| Formula | Space group | System | measured | Method | Volume [Å³ per atom] |
|---|---|---|---|---|---|
| cinnabar-type mercuric telluride | - | at 0.5 GPa | HgTe (F-43m) at ambient pressure: volume 34.01 Å³/atom (diffraction) | r²SCAN | 31.8 |
| rock-salt sodium bromide | Fm-3m | - | volume 26.65 Å³/atom (305 K, diffraction) | RPBE | 29.8 |